Simulation summary

At the r2SCAN level, TiGaLiGeO<sub>6</sub> [P1] (remark: without LO-TO splitting) shows a top zone-centre optical mode of 759 cm⁻¹. At the r2SCAN+U level, Ti<sub>4</sub>Cu<sub>5</sub>Na<sub>10</sub>GeO<sub>20</sub> [C2/m] (remark: without LO-TO splitting) shows a top zone-centre optical mode of 650 cm⁻¹. According to HSE06, GeSiB<sub>2</sub>As<sub>4</sub>O<sub>13</sub> [P1] (remark: without LO-TO splitting) has a top zone-centre optical mode of 1381 cm⁻¹. According to B3LYP, SnSc<sub>2</sub>O<sub>4</sub> [Pnma] (remark: without LO-TO splitting) has a top zone-centre optical mode of 646 cm⁻¹. According to r2SCANh, Re<sub>3</sub>AlO<sub>12</sub> [R3] (remark: without LO-TO splitting) has a top zone-centre optical mode of 1067 cm⁻¹. At the r2SCAN+U level, Ag2CuO4 [P21/c] (remark: without LO-TO splitting) shows a top zone-centre optical mode of 606 cm⁻¹. According to r2SCAN+U, VFeO<sub>4</sub>-IV (remark: without LO-TO splitting) has a top zone-centre optical mode of 815 cm⁻¹. According to r2SCANh, pyrochlore NbTlO<sub>3</sub> (remark: without LO-TO splitting) has a top zone-centre optical mode of 849 cm⁻¹. According to r2SCANh, Zn<sub>3</sub>Si<sub>2</sub>P<sub>6</sub>H<sub>4</sub> [I-42d] (remark: without LO-TO splitting) has a top zone-centre optical mode of 2489 cm⁻¹. At the PBE0 level, CaF2 [Fm-3m] (remark: without LO-TO splitting) shows a top zone-centre optical mode of 318 cm⁻¹. Measurements on CaF2 (Fm-3m) find a highest zone-centre phonon of 320 cm⁻¹ (fluorite, Raman spectroscopy). According to r2SCANh, Zn3ZrTi2N6 [Pna21] (remark: without LO-TO splitting) has a top zone-centre optical mode of 810 cm⁻¹. According to r2SCANh, W<sub>2</sub>NdPrN<sub>6</sub> [P2<sub>1</sub>/m] (remark: without LO-TO splitting) has a top zone-centre optical mode of 983 cm⁻¹. At the r2SCANh level, NaBiTi2O6 [R3] (remark: without LO-TO splitting) shows a top zone-centre optical mode of 837 cm⁻¹. According to r2SCAN+U, MnLi<sub>2</sub>F<sub>4</sub> [P4<sub>1</sub>22] (remark: without LO-TO splitting) has a top zone-centre optical mode of 526 cm⁻¹. At the HSE06 level, Ta<sub>2</sub>AgNaN<sub>4</sub> [P-3m1] (remark: without LO-TO splitting) shows a top zone-centre optical mode of 744 cm⁻¹. At the r2SCANh level, Ta<sub>4</sub>TlLi<sub>4</sub>Cs<sub>7</sub>O<sub>16</sub> [Pm] (remark: without LO-TO splitting) shows a top zone-centre optical mode of 895 cm⁻¹.